Calculated properties

With r2SCAN+D4, we obtain for Rh2FeSn [#139] an a-axis lattice constant of 4.120 Å and a unit-cell parameter c of 6.974 Å. When it is measured, a = 4.15, c = 6.912 Å (tetragonally distorted Heusler, 293 K). Calculations on antifluorite Li2Te [Fm-3m] with vdW-DF2 yield an atomic volume of 24.3 A^3/atom. Measurements on it find a volume of 22.93 Å³/atom (diffraction). With DFT (LDA), we obtain for perovskite KNiF3 an atomic volume of 11.9 A^3/atom. With BLYP, we obtain for scheelite-type LiGdF4 (remark: of the electrons alone, at long wavelengths) an index of refraction (n) of 1.54 and a Δn of 0.0437. Calculations on hexagonal close-packed Tc with DFT (LDA) yield a bulk modulus of 343 GPa. As measured, it has a bulk modulus of 281 GPa (hcp, polycrystal, 298 K). Calculations on gamma-Ge3N4 [#227] with DFT-r2SCAN yield an atomic volume of 10.0 A^3/atom. Calculations on olivine Cd2GeO4 with r2SCANh yield a calculated E_g^dir of 2.63 eV. With MS2, we obtain for rock-salt YbS [#225] an a-axis lattice constant of 5.507 Å. Experiment gives it a = 5.691 Å. Calculations on CsCl-type TlBr [#221] with rev-vdW-DF2 yield a ΔE_f of -0.85 eV atom⁻¹. Measurements on it find a formation enthalpy of -173.2 kJ/mol (298.15 K). With LAK, we obtain for L21 Ru2MnSi an atomic volume of 13.2 A^3/atom. Calculations on Ta4AlC3 MAX phase with HSE06+D3 yield an a-axis lattice constant of 3.088 Å and a unit-cell parameter c of 23.817 Å. Experiment gives it a = 3.1, c = 24.1 Å (α). Calculations on MgAl2O4 spinel [Fd-3m] with DFT-PBE yield a ΔE_f of -2.95 eV atom⁻¹. Experiment gives MgAl2O4 (Fd-3m) a formation enthalpy of -2310.4 kJ/mol (298 K).